First-principles data

Task: estimate the r2SCAN+rVV10 result for trigonal VSnS₃Te (space group P3m1).
Answer: net spin moment 0.22 Bohr magnetons per atom

Q: What does HSE give for trigonal NbMoSe₃Te (space group P3m1)?
A: The net spin moment is 0.16 Bohr magnetons per atom.

Q: What does AM05 give for orthorhombic HgMn₃STe₃ (space group Amm2) (remark: not the ground state)?
A: The net spin moment is 1.85 Bohr magnetons per atom.

Q: What does HSE give for orthorhombic FeCoB₂ (space group Imm2) (on the lattice of FeRuB2)?
A: The net spin moment is 0.75 Bohr magnetons per atom.

Task: estimate the DFT-LDA result for monoclinic CoFI (space group P2₁/m).
Answer: net spin moment 0.98 Bohr magnetons per atom

Task: estimate the LDA+SOC result for tetragonal Fe₅Ni (space group P4/mmm) (+1.5% uniaxial strain along [001]) (remark: not the ground state).
Answer: net spin moment 2.06 Bohr magnetons per atom

Q: What does optPBE-vdW give for monoclinic CsVTe₂ (space group C2/c)?
A: The net spin moment is 0.50 Bohr magnetons per atom.

Task: estimate the rev-vdW-DF2 result for V2Pd5Pt (space group I4/mmm).
Answer: net spin moment 0.30 Bohr magnetons per atom

Task: estimate the r2SCAN+D3(BJ) result for monoclinic ZrTiV₂S₈ (space group C2/m).
Answer: net spin moment 0.17 Bohr magnetons per atom

Q: What does PBEsol+U give for tetragonal NaTbO₂ (space group I4₁/amd) (+1% biaxial strain in the (001) plane)?
A: The net spin moment is 1.50 Bohr magnetons per atom.

Q: What does AM05 give for cubic LiNi₇ (space group Fm3̄m) (on the lattice of PtNi7)?
A: The net spin moment is 0.48 Bohr magnetons per atom.

Q: What does HISS give for rhombohedral Ni₃Cu₂ (space group R3̄m) (at 8 GPa)?
A: The net spin moment is 0.61 Bohr magnetons per atom.

Task: estimate the HISS result for tetragonal Pt₃Ni₂Au (space group P4/mmm) (at 2.5 GPa).
Answer: net spin moment 0.57 Bohr magnetons per atom

Task: estimate the BEEF-vdW result for monoclinic Zr₃Pt₆Fe₂Co (space group C2/m).
Answer: net spin moment 0.38 Bohr magnetons per atom

Q: What does GGA-PBEsol give for HfMnPt2 (space group I4/mmm)?
A: The net spin moment is 0.88 Bohr magnetons per atom.

Q: What does MS1 give for L10 NiFe (space group P4/mmm) (+1.2% shear strain between [001] and [100])?
A: The net spin moment is 1.71 Bohr magnetons per atom.
Experiment gives unstrained Fe0.5Ni0.5 (alloy, Fm-3m) a saturation moment per atom of 1.69 μB (experimental value quoted from Swartzendruber et al.).

Task: estimate the GGA-PBEsol result for L12 Ni₃Pd (space group Pm3̄m).
Answer: net spin moment 0.61 Bohr magnetons per atom
When Ni0.75Pd0.25 (alloy, Fm-3m) is measured, the saturation moment per atom is 0.59 μB.

Q: What does HSE give for rhombohedral NaIrF₆ (space group R3̄)?
A: The net spin moment is 0.25 Bohr magnetons per atom.

Task: estimate the r²SCAN result for rhombohedral CuHfO₃ (space group R3c).
Answer: net spin moment 0.20 Bohr magnetons per atom

Q: What does r2SCAN+rVV10 give for monoclinic NiAu₂F₈ (space group C2/m)?
A: The net spin moment is 0.18 Bohr magnetons per atom.

Q: What does TM give for tetragonal Co₂ZnSn (space group I4/mmm)?
A: The net spin moment is 0.21 Bohr magnetons per atom.

Task: estimate the M08-HX result for triclinic MnSc₂S₂Se₂ (space group P1).
Answer: net spin moment 0.71 Bohr magnetons per atom

Task: estimate the TPSS result for Fr2MoOI5 (space group I4mm) (remark: not the ground state).
Answer: net spin moment 0.11 Bohr magnetons per atom

Task: estimate the r²SCAN result for tetragonal TiMnGa₂ (space group P4/mmm).
Answer: net spin moment 0.81 Bohr magnetons per atom